Simulation summary

Q: What does r2SCAN give for wurtzite ZnS [P63mc] (started as wurtzite)?
A: The calculated band gap is 2.79 eV.
Experimentally, ZnS (P63mc) has a band gap of 3.91 eV (2H, 2 K, gap at Gamma).

Task: estimate the LAK result for BaTiO₃ [P3m1].
Answer: hole mass (harmonic mean over directions) 3.378 m_e

Q: What does HSE06+D3 give for SeF6 [Im-3m] (at 6 GPa)?
A: The calculated smallest direct gap is 7.006 eV, the elastic constant C11 is 146.1 GPa, the elastic constant C12 is 13.55 GPa and the elastic constant C44 is -3.64 GPa.

Task: estimate the LDA result for LiVBr4 [P2/m] (spins up-up-down).
Answer: largest spin moment on one atom 1.690 μB and energy relative to the parallel start 15.80 meV per V atom

Q: What does r²SCAN+rVV10 give for NaCuCdS₂ [P3m1] (at 4.5 gigapascals)?
A: The mean electron mass is 0.20 electron masses.

Task: estimate the rVV10 result for Ti₂Se₃ [R3̄m].
Answer: energy of formation -1.00 eV per atom

Q: What does r2SCAN give for Pb₇SSe₄Te₂ [R3̄m] ([112̄0] axis strained by +1.6%, remaining dimensions unchanged)?
A: The energy relative to the unstrained cell is 1.953 meV/atom and the uniaxial stress, positive in tension is 1.305 GPa.

Q: What does BEEF-vdW give for VAg₈ [I4/mmm] (ferromagnetic)?
A: The net moment is 0.42 μB per atom.

Task: estimate the r2SCAN result for Hf5Ga4 [P63/mcm].
Answer: energy of formation -0.50 eV per atom

Q: What does MACE-MPA-0 (machine-learned potential) give for Y₅Nb₂O₁₂ [C2/m]?
A: The volume is 13.7 Å³ per atom.

Q: What does PET-OMAD-S (machine-learned potential) give for BeZn5S5Se [P3m1]?
A: The shear modulus (Hill average) is 35.09 GPa, the Young's modulus (Hill average) is 91.24 GPa, the elastic constant C11 is 122.6 GPa, the elastic constant C12 is 55.89 GPa, the elastic constant C13 is 43.56 GPa and the elastic constant C33 is 154.3 GPa.

Task: estimate the PBEsol result for NaCl-type CsF.
Answer: mean electronic relative permittivity 2.425, long-wavelength refractive index (mean over directions) 1.557 and birefringence (extraordinary less ordinary index) 0.000
Experimentally, it has an electronic permittivity of 2.16 (293 K) and a refractive index of 1.478 (291 K).